CsRhCuAs2 (space group I-4m2)
functional: r2SCAN
net spin moment: 0.00 μB/atom

Ti2TaW2C5 (space group P6_3/mmc)
functional: r2SCAN
shear modulus of elasticity: 226 GPa
E: 550 GPa

LaWN3 (space group Pna2_1)
functional: HSE06
theoretical bandgap energy: 1.78 eV
measured: LaWN3 (R3c): band gap = 1.2 eV (powder)

CsHf6Si10Te2 (space group P-4m2)
functional: r2SCAN
enthalpy of formation: -0.66 eV atom⁻¹

InBF4 (space group Pnma)
functional: a fit to the RPA's screening (on r2SCAN's bands)
reciprocal screening length: 1.28 Å⁻¹

Mg12Ni23VO36 (space group Cm)
functional: r2SCAN+U
enthalpy of formation: -1.87 eV atom⁻¹

Li3GeSe3 (space group R-3)
functional: r2SCAN+rVV10
shear modulus of elasticity: 10 GPa
E: 27 GPa

WCr (space group Pm-3m)
functional: r2SCAN
volume per atom: 13.7 Å³ per atom

Fe2VAl (space group R3m)
functional: r2SCAN
enthalpy of formation: -0.23 eV atom⁻¹

Ba2WO2N2 (space group P2_1/c)
functional: HSE06
theoretical E_g^dir: 4.05 eV

V2SiO4 (space group Fd-3m)
functional: r2SCAN
theoretical bandgap energy: 1.55 eV

LuMg2AuO4 (space group P-3m1)
functional: HSEsol
theoretical E_g^dir: 3.31 eV
theoretical electronic band gap E_g with SOC included: 3.05 eV
density: 7.55 g/cm3
E_hull (compound itself excluded from the hull): 78 meV/atom

Sr2NiO4 (space group Pbam), (101) surface, no spin
functional: r2SCAN
remark: perhaps lowered by a distortion
surface formation energy: 0.69 J/m²

Li2CdSnS4(001) surface (space group C2/m)
functional: HSE06, as a correction to r2SCAN+rVV10
HSE06 ionization potential of the most stable surface: 6.82 eV
EA (HSE06): 4.09 eV

Ge29Se27 (space group Cm)
functional: r2SCAN+D4
net spin moment: 0.00 μB/atom

Zn2Be8PoTe9 (space group P1)
functional: r2SCAN+rVV10
bulk modulus: 58 GPa

YCu8 (space group Immm)
functional: r2SCAN
volume per atom: 13.5 Å³ per atom

NaLa2Zr2Ta3S10 (space group Amm2)
functional: r2SCAN
density: 6.03 g/cm3
cohesive energy: 5.81 eV atom⁻¹
D(E_F): 0.017 per eV per atom

LiSiB(11-20) surface (space group P-6m2)
functional: r2SCAN
surface formation energy: 0.99 J/m²

MnTi3Te6 (space group R-3), H interstitial
functional: r2SCAN
binding energy of a single interstitial H atom: -0.47 eV
ΔV_rel(H_i): 5.2 Å³
H-induced change in net cell magnetic moment (one atom added): 1 μ_B

Pd12Cu3Sb4(0001) surface (space group P6_3/m), slab: large
functional: learned potential, on a structure that it relaxed and DFT didn't
H adsorption energy from a machine-learned potential (geometry optimized with that potential, not DFT): -0.56 eV
S adsorption energy from a machine-learned potential (geometry optimized with that potential, not DFT): -1.23 eV
adsorption energy of H relative to that of S from a machine-learned potential, on a structure relaxed with that potential rather than DFT: 0.67 eV

Ti8Ru8Ir8Ga7Si (space group F-43m)
functional: r2SCAN
bulk modulus: 250 GPa

(NH4)2Cd(NH3)2(C2O4)Cl2 (space group P-1)
functional: HSE06
theoretical E_g^dir: 5.23 eV
theoretical electronic band gap E_g with SOC included: 5.02 eV

OsW7Sb16O48 (space group P1)
functional: r2SCANh
volume per atom: 14.1 Å³ per atom